First-principles data

GGA-PBEsol run on ZrTi2N3 in P4/mmm finished: volume per atom = 10.3 Å³ per atom
GGA-PBEsol run on pyrochlore Sc2Si2O7, -1% biaxial strain in the (111) plane finished: volume per atom = 9.0 Å³ per atom [experiment: unstrained Sc2Si2O7 (C2/m): volume 11.47 Å³/atom (diffraction)]
vdW-DF3-opt1 run on MoVTa10 in #12 finished: volume per atom = 17.1 Å³ per atom
EAM (force field) run on Cu5Pd in R32 finished: volume per atom = 12.5 Å³ per atom
rVV10 run on beta-white P, at 1.5 GPa finished: volume per atom = 23.6 Å³ per atom [experiment: P (P-1) at ambient pressure: volume 26.47 Å³/atom (158 K, diffraction)]
HSEsol run on PdNiPt8 in #83, +0.8% biaxial strain in the (001) plane (remark: doubtful) finished: volume per atom = 14.7 Å³ per atom
PET-OMAD-S (machine-learned potential) run on AuBa2P in #225 finished: volume per atom = 29.2 Å³ per atom
r²SCAN run on VTi4ZrN6 in #156 finished: volume per atom = 9.8 Å³ per atom